crystal  symmetry  case  functional  calculated smallest direct gap [eV]  measured
ordered Zn0.5Cd0.5Se  P3m1  +3.6% biaxial strain in the (0001) plane  HSE06 hybrid DFT  1.641  unstrained Zn0.5Cd0.5Se (alloy, F-43m): band gap = 2.1 eV (experimental value quoted from Adachi's 2009 compilation)
KF  Fm-3m  +0.5% uniaxial strain along [111]  GW (G0W0@LDA)  10.17  unstrained KF (Fm-3m): band gap = 10.8 eV
GaCuSSe  I212121  -  DFT (PBE)  0.370  GaCuSSe (I-42d): band gap = 2.08 eV (experimental value quoted from Samanta)
BaS2  I4/mmm  -  r2SCAN meta-GGA  1.577  -